## Zr3NbW2N6 in Cm, monoclinic
DFT (PBEsol) results
density of states N(E) averaged over approximately EF ± 0.4 eV: 0.383 states/eV per atom

## (100) SiC surface in C2/m, monoclinic, 5.0-Å-thick slab
r2SCAN meta-GGA results
work function: 4.5 eV
measured: SiC (alpha, P63mc): work function 4.6 eV (300 K)

## (111) LaIn3 surface in Pm-3m, cubic, 5.5-Å-thick slab
DFT (PBE) results
surface energy γ: 0.7 J/m²

## B2 RuGa in Pm-3m, neutral Ru vacancy, 32-atom cell
r2SCAN meta-GGA results
density of states N(E) averaged over approximately EF ± 0.4 eV: 0.692 states/eV per atom

## AlSb in I-4m2, tetragonal, neutral vacant Al site (Va_Al), in-plane strain: +1.6% biaxial, plane: (001), cell size: 54 atoms, μ_Al at the Al-rich limit
DFT (PBE) results
remark: doubtful: it includes the strain energy of another functional's geometry
formation energy E_f: 2.3 eV

## TiMo2RuN2 in Imm2, orthorhombic
PET-MAD-S 1.6 (machine-learned potential) results
lowest optical-branch frequency at the BZ center (negative for an imaginary mode): -46.63 cm⁻¹

## (100) TiW2 surface in Fmmm, orthorhombic, 4.8-Å-thick slab
DFT (PBEsol) results
work function: 3.7 eV

## MgZnCd2O4 in Amm2, orthorhombic
DFT (PBEsol) results
formation energy from the elements: -1.5 eV per atom

## (11-20) InGa4P5 surface in R3m, rhombohedral, 3.9-Å-thick slab
LAK results
electron affinity χ: 3.6 eV

## MgSnAs2 in R3m, rhombohedral
PET-OMat-S (machine-learned potential) results
lowest optical-branch frequency at the BZ center (negative for an imaginary mode): 44.78 cm⁻¹

## WMoSe3Te in P3m1, trigonal, neutral vacant W site (Va_W), simulation box of 24 atoms
DFT-LDA results
remark: doubtful: the moment doesn't fit the electron count, so bands are partly filled on this k-mesh
total spin moment per cell: 1.111 Bohr magnetons
largest atomic spin magnetic moment: 0.161 Bohr magnetons

## Fe2CoNi in P4/mmm, (110) surface, 8.1 Å film
PW91 results
density of states N(E) averaged over approximately EF ± 0.2 eV: 0.785 states/eV per atom
spin polarization near the Fermi level: -61.83 %
largest atomic spin magnetic moment: 2.898 Bohr magnetons

## CdCl2-type CdBr2
PBE+D3(BJ) results
calculated Eg: 2.8 eV
measured: optical gap 4.96 eV (lowest exciton absorption band)

## Cd2Zn2SiGeS8 in C2/m, monoclinic
r2SCAN meta-GGA results
V/N: 20 Å³/atom

## W2MoS4Se2 in Cm, monoclinic, 2D form, 1-layer
PBE+D3(BJ) results
remark: doubtful
ionization energy: 5.8 eV

## GaCCl in P-3m1, sheet, 1 layer
DFT-LDA results
calculated Eg: 0.0 eV

## Hf2ZrSe4Te2 in P3m1, trigonal, P incorporated on the Se sublattice (P_Se) (site 4 of 4), sublattice concentration 1/16
r2SCAN+D3(BJ) results
density of states N(E) averaged over approximately EF ± 0.4 eV: 0.179 states/eV per atom

## (001) bcc Fe surface, 7.1-Å-thick slab
DFT (PBE) results
net magnetic moment μ: 2.7 μB/atom

## Cd2SeS in Cm, monoclinic
DFT (PBEsol) results
V/N: 26 Å³/atom

## (010) Li2ScBiS4 surface in C2/m, monoclinic, 3.8-Å-thick slab
DFT-LDA results
remark: doubtful: it includes the strain energy of another functional's geometry
surface energy γ: 0.7 J/m²

## TiMo6 in C2/m, monoclinic
DFT (PBEsol) results
lattice constant a: 17.92 angstrom
length of lattice vector b: 4.412 angstrom
c lattice constant: 2.726 angstrom
crystal density: 9.663 g/cc
average nearest-neighbor distance: 2.684 angstrom
interaxial angle β in the conventional cell: 95.99 °

## AlIn3P2AsSb in Pmm2, orthorhombic
DFT (PBEsol) results
crystal density: 4.875 g/cc
average nearest-neighbor distance: 2.521 angstrom
lattice constant a: 4.250 angstrom
length of lattice vector b: 8.426 angstrom
c lattice constant: 5.993 angstrom
mean interatomic distance between indium and its 4 nearest neighbouring atoms: 2.623 angstrom

## La3YAl8 in P-4m2, tetragonal
PET-OMAD-S (machine-learned potential) results
bulk modulus: 66 GPa

## PdPtTe2 in R3m, (11-20) surface, 8.0 Å film
DFT-LDA results
work function: 5.1 eV

## WMoS2Se2 in Pm, monoclinic
HSE06@PBE results
calculated Eg^dir: 1.809 eV
measured: WMoS2Se2 (alloy, P63/mmc): optical gap 1.74 eV (nanostructure, UV-Vis absorbance)

## Li3AgBe4P4 in I4mm
DFT (PBE) results
calculated largest energy gap near the Fermi level: 0.867 eV
calculated occupied-unoccupied gap: 0.867 eV

## rock-salt MgS in Fm-3m, cubic, As incorporated on the S sublattice (As_S), 12.5% As substitution
HSE06 hybrid DFT results
calculated largest energy gap near the Fermi level: 1.985 eV
calculated occupied-unoccupied gap: 0.000 eV
total spin moment per cell: 1 Bohr magnetons
largest atomic spin magnetic moment: 0.344 Bohr magnetons

## SnCuO2 in P4/nmm, (100) surface, 3.8 Å film
DFT (PBEsol) results
work function: 4.5 eV

## InGa2P3 in P3m1, trigonal, Sn incorporated on the Ga sublattice (Sn_Ga) (site 1 of 2), sublattice concentration 1/8
vdW-DF-cx results
remark: doubtful: it includes the strain energy of another functional's geometry
energy of substitution: 1.4 eV

## Cd3HgSe4 in R3m, rhombohedral, neutral vacant Se site (Va_Se) (site 1 of 4), simulation box of 32 atoms
DFT (PBEsol) results
mean outward relaxation of the nearest neighbours around the defect: -0.262 angstrom
max. displacement of host atoms: 0.802 angstrom

## (110) ReTe2 surface in Pa-3, cubic, 6.9-Å-thick slab
DFT (PBEsol) results
density of states N(E) averaged over approximately EF ± 0.2 eV: 1.073 states/eV per atom

## In4AlGaSe6, sheet
PBE+D3 results
remark: doubtful: it includes the strain energy of another functional's geometry
mixing energy relative to isostructural In2GaSe3 and In2AlSe3 sheets: 0.581 meV per atom